Simulation summary

At the GGA-PBE level, B2 MgPd (remark: without LO-TO splitting) shows a top zone-centre optical mode of 235 cm^-1.

At the rev-vdW-DF2 level, TiSi2O6 in C222, orthorhombic (6 GPa) shows a mean atomic volume of 15 Å³/atom.

According to GGA-PBE, ZrWN2O2 in Cm, monoclinic has an effective mass of electrons of 1.56 m0.

At the optB88-vdW level, ordered MoS0.5Te1.5 in Imm2, orthorhombic (-1% (010) biaxial strain) shows a mean atomic volume of 25 Å³/atom.

At the GGA-PBEsol level, Sn3Ge2SiN8 in C2/m, monoclinic (+2% [001] uniaxial strain) shows an E_strained − E_unstrained of 4.461 meV/atom and an applied uniaxial stress (σ > 0 for tension) of 6.373 GPa.

At the GGA-PBEsol level, Rb2Ni3S4 in Fmmm, orthorhombic (-2.25% [010] uniaxial strain) (remark: doubtful) shows a hole effective mass (harmonic mean over directions) of 1.978 m0.

According to SevenNet-0 (machine-learned potential), Li2NbSbO6 in R3, rhombohedral (R3 ordering, 54% unlike pairs) has an energy relative to the R3 ordering with 46% unlike pairs of 16.61 meV/atom.

At the GGA-PBE level, orthorhombic perovskite KNbO3 shows a mean clamped-ion dielectric constant of 5.137. As measured, it has an electronic permittivity of 4.69.

According to MACE-MPA-0 (machine-learned potential), Sr2ZrTiO6 in Fm-3m has an E − E(P4/mmm) of -14.03 meV/atom.

At the optB88-vdW level, CaBGeN in P4/nmm, tetragonal shows a mean atomic volume of 14 Å³/atom.

At the GGA-PBE level, Sr2GaVO6 in Fm-3m shows a mean atomic volume of 12 Å³/atom.

According to GGA-PBEsol, a 2D form of BiSbSe3 (biaxial strain ε_∥ = -2%) has an E_strained − E_unstrained of 7.024 meV/atom and a mean normal membrane stress (tension positive) of -1.938 N/m.

According to SCAN, TaNb5C5 in Cm, monoclinic (remark: doubtful: it includes the strain energy of another functional's geometry) has a ΔH_f of -0.7 eV atom⁻¹.

According to PBEsol+D3(BJ)-ATM, LiOH in P4/nmm (-1.6% uniaxial strain along [110]) has a lowest zone-center optical phonon frequency (negative if imaginary) of 262.1 cm^-1, a mean clamped-ion dielectric constant of 2.427 and a long-wavelength refractive index n_∞ averaged over polarisation directions of 1.558. Experiment gives unstrained LiOH (P4/nmm) a refractive index of 1.464 (at 589 nm).

At the GGA-PBE level, HfCrN2 in Imm2, orthorhombic shows a net magnetic moment μ of 0.5 μB/atom.

According to GGA-PBEsol, NbZr2TiSi8 in Amm2, orthorhombic has a DOS within ~0.4 eV of E_F of 0.371 states/eV per atom.

At the GGA-PBE level, ordered GaP0.5As0.5 in Cm, monoclinic shows an incompressibility of 69 GPa.

At the GGA-PBEsol level, CaCu5-type LaCo5 in P6/mmm, hexagonal shows a net magnetic moment μ of 1.2 μB/atom. In experiments on LaCo5 (P6/mmm), the saturation moment per atom is 1.22 μB.

According to PBE+D3(BJ), HfSSe in P2/m, monoclinic (+0.5% [001] uniaxial strain) has a lattice parameter a of 5.952 Å, a cell parameter along the b axis of 3.654 Å, a unit-cell parameter c of 6.351 Å, a mass density of 6.962 g/cm³, a mean distance to the closest neighbouring atom of 2.582 Å and a distance from sulfur to the closest atom in its first coordination shell of 2.543 Å.

According to GGA-PBEsol, MoZrN2 in P-6m2, hexagonal (at the lattice parameters of HfZrN2) has a DOS within ~0.2 eV of E_F of 0.705 states/eV per atom.

According to HSE, cubic perovskite CsCaBr3 in Pm-3m, cubic has a computed minimum vertical band gap of 5.754 eV.

According to PBE0@PBE, Ga2Al2P3As in Pm, monoclinic has a computed band-gap energy of 2.6 eV.

At the GGA-PBEsol level, niccolite (NiAs) shows a lowest zone-center optical phonon frequency (negative if imaginary) of 116.0 cm^-1.

According to PET-MAD-S 1.6 (machine-learned potential), Pt2Cd3Sn in R3m, rhombohedral has a mean atomic volume of 22 Å³/atom.

According to PBE+D3(BJ), Sb2Se2Te in R-3m, rhombohedral (-1% (0001) biaxial strain) has a lattice parameter a of 4.068 Å, a unit-cell parameter c of 28.89 Å, a mass density of 6.365 g/cm³, a mean distance to the closest neighbouring atom of 2.871 Å, a distance from selenium to the closest atom in its first coordination shell of 2.808 Å and a largest Se–ligand distance in the first coordination shell of 2.808 Å. In the lab, unstrained Sb2Se2Te (tetradymite type, R-3m) shows a = 4.115 Å.

At the r²SCAN+rVV10 level, ordered Hf0.75Zr0.25O2 in Pmm2, orthorhombic (remark: doubtful) shows a hole effective mass (harmonic mean over directions) of 1.290 m0.

According to GGA-PBEsol, BaSrZr2O6 in Pmm2 (+1.5% biaxial strain in the (001) plane, other dimensions held) (remark: doubtful) has a hole effective mass (harmonic mean over directions) of 1.389 m0.

According to MACE-MPA-0 (machine-learned potential), CoPtAl2 in P4/mmm, tetragonal has an incompressibility of 195 GPa.

According to r²SCAN, B1 NaCl has a computed band-gap energy of 6.0 eV. Measurements on NaCl (Fm-3m) find a band gap of 8.75 eV (rock salt, mostly low-temperature values).

According to MACE-MPA-0+D3(BJ) (machine-learned potential), In4TeSeS2 in P3m1, trigonal (+1.5% (0001) biaxial strain) has a mean atomic volume of 30 Å³/atom.

At the PBEsol+D3 level, perovskite LaInO3 (-1% (001) biaxial strain) shows a computed band-gap energy of 2.7 eV.

According to rev-vdW-DF2, InB2N3 in P-6m2, hexagonal has a DOS within ~0.4 eV of E_F of 0.323 states/eV per atom.